At the HSE06 level, double perovskite La2CrFeO6 (R-3) (+3% uniaxial strain along [1-100]) shows a largest spin moment on one atom of 4.169 μB. According to PET-MAD-S 1.6 (machine-learned potential), zinc blende mercuric telluride has a shear modulus (Hill average) of 9.03 GPa, a Young's modulus (Hill average) of 25.10 GPa, an elastic constant C11 of 43.35 GPa, an elastic constant C12 of 35.32 GPa, an elastic constant C44 of 15.40 GPa and a Poisson's ratio (Hill average) of 0.390. Experimentally, it has a shear modulus of 14.7 GPa, a Young's modulus of 39.4 GPa (290 K, Hill average from single-crystal stiffnesses), a C11 of 53.61 GPa (single crystal, 298 K), a C12 of 36.6 GPa (zinc blende, 300 K), a C44 of 22.2 GPa and a Poisson's ratio of 0.344 (isotropic average of measured elastic constants). At the PBE level, orthorhombic Sn2ZrTiO6 (No. 25) (uniaxial strain ∥ [001]: +1%) shows a longest distance from Ti to its first shell of neighbours of 1.716 Å and a mean transverse strain of -0.219 %. According to WC, hexagonal Mg2WB6 (No. 191) (remark: doubtful: it includes the strain energy of another functional's geometry) has a formation energy of -0.2 eV per atom. According to r2SCAN+rVV10, alpha′-NaV2O5 (input structure: Pmmn, No. 59) (remark: doubtful: it includes the strain energy of another functional's geometry) has a formation energy of -2.6 eV per atom. According to MACE-MPA-0 (machine-learned potential), cubic EuBaHfTiO6 (No. 216) has a volume of 14 Å³ per atom. At the LDA level, tetragonal MnFeNi6 (No. 123) (uniaxial strain ∥ [001]: +2%) shows a lattice constant a of 4.858 Å, a lattice constant c of 3.524 Å, a density of 9.244 g/cm³, a mean distance to the nearest neighbour of 2.421 Å, a shortest distance from Ni to its first shell of neighbours of 2.413 Å and a longest distance from Ni to its first shell of neighbours of 2.469 Å. According to LDA, 2H-vanadium disulfide (at the lattice parameters of TaS2) has a computed band gap of 0.0 eV. At the r²SCAN level, rhombohedral Zn7S4Se3 (No. 160) (R3m ordering, 14% unlike pairs) shows a formation energy of -0.9 eV per atom. According to PBEsol, monoclinic WZr2SnS8 (No. 12) has a density of states within about 0.4 eV of the Fermi level of 0.325 states/eV per atom. According to r2SCAN+D3(BJ), monoclinic Sn2GeSiO8 (No. 10) ((001)-plane biaxial strain: +2.25%) has a hole mass (harmonic mean over directions) of 1.717 m_e. At the PBE level, a free-standing 2D crystal of InSbSeTe2 (remark: doubtful) shows an ionization energy of 4.9 eV. At the PBEsol level, orthorhombic TaWTi2Si4 (No. 25) shows a computed band gap of 0.0 eV. At the PBEsol level, orthorhombic TaNbN2 (No. 44) shows a lattice constant a of 2.886 Å, a lattice constant b of 2.886 Å, a lattice constant c of 10.21 Å, a density of 11.79 g/cm³, a mean distance to the nearest neighbour of 2.205 Å and a shortest distance from Nb to its first shell of neighbours of 2.209 Å. According to PET-OMat-S (machine-learned potential), tetragonal NaLuO2 (No. 141) ((001)-plane biaxial strain: +1.5%) has an energy relative to the unstrained cell of 4.398 meV/atom and a mean in-plane stress, positive in tension of 3.581 GPa. At the LDA level, monoclinic ScMnSe3 (No. 12) shows a largest spin moment on one atom of 3.340 μB.